First-principles data

## rhombohedral Sc2(CN2)3 [R-3c]
HSE06 results
computed direct gap E_g^dir: 4.75 eV
D_calc: 2.34 g/cm3
decomposition energy (negative if stable): -26 meV per atom

## Cs2Mg2CdS4 [Ibam]
r2SCAN+rVV10 results
enthalpy of formation: -1.45 eV per atom

## cubic Ti8NiPt8Ge8 [F-43m]
r2SCAN results
total magnetic moment per atom: 0.00 μB per atom

## tetragonal Sc5In7Sn8 [P4/m]
r2SCAN results
enthalpy of formation: -0.30 eV per atom

## Ni3PtN [Pm-3m]
PBEsol results
average volume per atom: 10.5 A^3/atom

## monoclinic KNiO2 [C2/m]
a learned potential, on slabs that it relaxed and DFT didn't results
⟨γ⟩_Wulff (MLIP-relaxed slabs, not DFT-relaxed): 0.42 J/m2
area fraction of the dominant facet family in the Wulff shape (MLIP-relaxed slabs, no DFT relaxation): 63 %
flatness of the equilibrium crystal shape from slabs relaxed with a machine-learning potential rather than DFT: 1.78
equilibrium morphology elongation (slabs optimised with an ML potential, not with DFT): 2.47
equilibrium morphology sphericity (slabs optimised by ML potential, not by DFT): 0.75

## monoclinic Cd31CmAsTe24S7 [Cm]
HSE06 results
computed energy band gap: 1.46 eV

## triclinic Ag5CuV2O8 [P1]
r2SCAN results
average volume per atom: 14.0 A^3/atom

## Mo2Pt [P21/m]
r2SCAN results
shear modulus: 97 GPa
Young's modulus (Y): 262 GPa

## Hg2OCl [P-1]
r2SCAN+rVV10 results
average volume per atom: 23.5 A^3/atom
experiment: Hg2OCl (C2/c): volume = 20.19 Å³/atom (diffraction)

## Rb2ScAl9C2Se12 [P-4m2]
r2SCAN results
bulk modulus B: 73 GPa

## orthorhombic FeVW6Se16 [Pmm2]
r2SCAN+rVV10 results
enthalpy of formation: -0.56 eV per atom

## Hg3TeS2 [Cc]
r2SCAN+rVV10 results
enthalpy of formation: -0.17 eV per atom

## C15 PrOs2, (100) surface plane
r2SCAN+rVV10 results
electron work function: 3.50 eV

## trigonal CsHf6N8 [P-3m1]
r2SCAN+rVV10 results
D_calc: 9.59 g/cm3
decomposition energy (negative if stable): 35 meV per atom
cohesive energy: 7.07 eV per atom
total density of states (TDOS) at E_F: 0.17 per eV per atom

## monazite-type BiAsO4
HSE06 results
total magnetic moment per atom: 0.00 μB per atom